First-principles data

Ag3AsO4 (R3c), S_O (1-fold site), substituted fraction x = 1/16
functional: r2SCAN meta-GGA
theoretical largest gap near EF: 0.550 eV
theoretical energy gap between occupied and unoccupied states: 0.550 eV
experiment: undoped Ag3AsO4 (P-43n): band gap = 1.55 eV (powder, diffuse reflectance)